ordered MgIn1.5Ga0.5O4 in R-3m, -3.6% (11-20) biaxial strain; r²SCAN+D4; cell volume per atom: 11.6 A^3/atom
In2Ga5N7 in R3m; MACE-MPA-0+D3(BJ) (machine-learned potential); cell volume per atom: 12.6 A^3/atom
SrCu2Te2 in I4/mmm, [100] axis strained uniaxially by -1.2%; HSE12s+SOC; cell volume per atom: 24.8 A^3/atom
YAgAs in P6_3/mmc; PET-OMAD-S (machine-learned potential); cell volume per atom: 20.5 A^3/atom
TiCr2CN2 in P3m1; r2SCAN meta-GGA; cell volume per atom: 8.6 A^3/atom
dititanium carbide in P-3m1; AM05; cell volume per atom: 12.9 A^3/atom
SrMgPdZn in R3m; r2SCAN meta-GGA; cell volume per atom: 24.5 A^3/atom
Mg2Zn3Se4Te in R3m, -2.4% uniaxial strain along [1-100]; r2SCAN meta-GGA; cell volume per atom: 25.1 A^3/atom
GaAl5P6 in C222; r2SCAN meta-GGA; cell volume per atom: 20.4 A^3/atom
LiGaH in R-3m; WC; cell volume per atom: 14.0 A^3/atom
CdHfN2 in R-3m, -0.8% biaxial strain in the (0001) plane; PET-OMat-S (machine-learned potential); cell volume per atom: 12.7 A^3/atom
TaTe4 in P4/mcc; HSE06 hybrid DFT; cell volume per atom: 29.5 A^3/atom [measured: TaTe4 (P4cc): volume 28.89 Å³/atom (diffraction)]
LaYO4 in P1, +1.5% (010) biaxial strain; r²SCAN+rVV10; cell volume per atom: 14.2 A^3/atom
W2IrRh in Cmmm; DFT-LDA; cell volume per atom: 14.3 A^3/atom
Zr3TiTa4Si4 in I4mm; r²SCAN-L; cell volume per atom: 17.8 A^3/atom
Nb2Te in P4/nmm; r²SCAN+D3(BJ); cell volume per atom: 21.3 A^3/atom
Mg2InHf3Ir6 in Immm; HSE06 hybrid DFT; cell volume per atom: 16.2 A^3/atom
RhIn2 in Fm-3m; HISS; cell volume per atom: 20.8 A^3/atom
LaAlH6 in Fm-3m; r2SCAN meta-GGA; cell volume per atom: 15.9 A^3/atom
AgAlSiSe4 in I-4; r2SCAN meta-GGA; cell volume per atom: 24.8 A^3/atom
Co2PdSn4 in R-3m, +2.25% (0001) biaxial strain; MACE-MPA-0 (machine-learned potential); cell volume per atom: 19.9 A^3/atom
ordered In0.5Ga0.5BP2 in Amm2; DFT (PBEsol); cell volume per atom: 16.5 A^3/atom
ordered Al0.25Ga0.75P0.25As0.25Sb0.5 in Pm; r2SCAN meta-GGA; cell volume per atom: 25.1 A^3/atom
Ga5N3Sb2 in R3m; HSE06 hybrid DFT; cell volume per atom: 17.0 A^3/atom